Q: What does DFT-r2SCAN give for orthorhombic strontium gallium telluride SrGa₂Te₄ (Cccm)?
A: The theoretical bandgap energy is 0.78 eV.
In experiments on SrGa2Te4 (I4/mcm), the band gap is 0.93 eV (powder, 295 K, diffuse reflectance).

Task: estimate the WC result for K2Au2SeS (Pmc21).
Answer: theoretical bandgap energy 2.00 eV